Calculated properties

DFT-LDA predicts that spinel CdAl2O4 (Fd-3m) (-0.8% uniaxial strain along [001]) has a total energy per atom referenced to zero strain of 0.230 meV/atom and an axial stress under uniaxial loading (tensile positive) of -0.892 GPa.
rVV10 predicts that WMoTe4 (P-6m2) (-0.8% uniaxial strain along [1-100]) has a unit cell dimension a of 3.577 Å, a c lattice constant of 14.27 Å, a D_calc of 8.257 g/cc, a mean distance to the closest neighbouring atom of 2.761 Å, a distance from tungsten to the closest atom in its first coordination shell of 2.763 Å and a longest W bond length in the first coordination shell of 2.769 Å.
DFT (PBEsol) gives Cu4MgO5 (R-3m) a N(E) within ~0.2 eV of EF of 0.731 states/eV per atom and a largest atomic spin magnetic moment of 0.000 μB.
PET-OMat-S (machine-learned potential) gives CrRuHfN3 (I4mm) an atomic volume of 10.3 Å^3/atom.
HSE06@PBE gives TaYO4 (P-4m2) (at a pressure of 2.5 GPa) a calculated energy gap of 4.36 eV. Experimentally, TaYO4 (phase not stated) at ambient pressure has an optical gap of 5.0 eV (luminescence excitation spectrum).
rev-vdW-DF2 gives melonite (NiTe2) (remark: without LO-TO splitting) a maximum zone-center phonon frequency (no LO-TO splitting) of 214 cm-1.
PET-OMat-S (machine-learned potential) predicts that CrW2O9 (P4/mmm) has a bulk modulus K of 154 GPa.
SevenNet-0 (machine-learned potential) gives a 2D sheet of NbSe2 (+1.2% equibiaxial in-plane strain) a total energy per atom referenced to zero strain of 3.068 meV/atom and a mean in-plane stress (σxx + σyy)/2 (negative in compression) of 1.164 N/m.
optB88-vdW predicts that Sr3BAsO3 (P6_3/mmc) (at the lattice parameters of Ba3BAsO3) has a calculated energy gap of 1.34 eV.
r2SCAN meta-GGA predicts that AgCrS2 (P-3m1) has a largest atomic spin magnetic moment of 2.877 μB. Measurements on AgCrS2 (R3m) find an ordered moment of 2.66 μB (for Cr, at 1.5 K, by neutron diffraction, on a powder).
PET-OMat-S (machine-learned potential) predicts that In2TeS (R-3m) has an atomic volume of 27.0 Å^3/atom.
optB86b-vdW gives PbCoCr2 (Fm-3m) a ΔHf of 0.70 eV/atom.
DFT (PBEsol) gives Sn4NiCo3 (R3) a calculated energy gap of 0.00 eV.
PBE+D3(BJ) gives SnZnAs2 (P3m1) an atomic volume of 25.6 Å^3/atom. In experiments on SnZnAs2 (I-42d), the volume is 25.04 Å³/atom (diffraction).
DFT (PBE) gives TiSc3N4 (Pm-3m) (biaxially strained by -0.75% in the (110) plane) a N(E) within ~0.2 eV of EF of 0.167 states/eV per atom, a total energy per atom referenced to zero strain of 2.030 meV/atom and an average in-plane stress (σxx + σyy)/2 (tensile > 0) of -3.796 GPa.
CHGNet 0.3.0 (machine-learned potential) gives zinc-blende CdS (F-43m) an atomic volume of 26.2 Å^3/atom. As measured, CdS (F-43m) has a volume of 24.81 Å³/atom (diffraction).
r2SCAN+rVV10 gives MoSeTe (R3m) a lowest q = 0 optical phonon frequency ν_opt (minus sign if imaginary) of 139.5 cm-1.
LAK predicts that hcp Mg (P63/mmc) (+2.25% uniaxial strain along [11-20]) has a N(E) within ~0.2 eV of EF of 0.350 states/eV per atom and an axial stress under uniaxial loading (tensile positive) of 0.192 GPa.
r2SCAN meta-GGA gives PtTiSi (Pnma) (biaxially strained by -2.4% in the (100) plane) a total energy per atom referenced to zero strain of 21.15 meV/atom and an average in-plane stress (σxx + σyy)/2 (tensile > 0) of -9.637 GPa.
DFT (PBE) gives InScO3 (R-3c) an elastic modulus C13 of 80.79 GPa, an elastic modulus C33 of 171.6 GPa, an elastic modulus C44 of 59.79 GPa, a Poisson's ratio (Hill) of 0.322, a longitudinal wave velocity of the polycrystalline aggregate of 6.325 km/s and a polycrystalline shear wave velocity of 3.243 km/s.
DFT (PBEsol) gives rhombohedral Sb (biaxially strained by -0.5% in the (0001) plane) an atomic volume of 29.7 Å^3/atom. As measured, unstrained Sb (R-3m) has a volume of 30.20 Å³/atom (diffraction).
GFN1-xTB (tight binding) predicts that GeSi2 (P3m1) (biaxially strained by -2.4% in the (11-20) plane) has a total energy per atom referenced to zero strain of 13.17 meV/atom and an average in-plane stress (σxx + σyy)/2 (tensile > 0) of -3.851 GPa.
r2SCAN meta-GGA predicts that GeSn7 (P-43m) (uniaxially strained by -1.6% along [110]) has a D_calc of 5.616 g/cc, a mean distance to the closest neighbouring atom of 2.740 Å, a distance from germanium to the closest atom in its first coordination shell of 2.690 Å, a longest Ge bond length in the first coordination shell of 2.702 Å and a mean lateral strain ε_lat of 0.389 %.
PBE+D3(BJ) predicts that BiGaInF (P6_3mc) has an atomic volume of 27.9 Å^3/atom.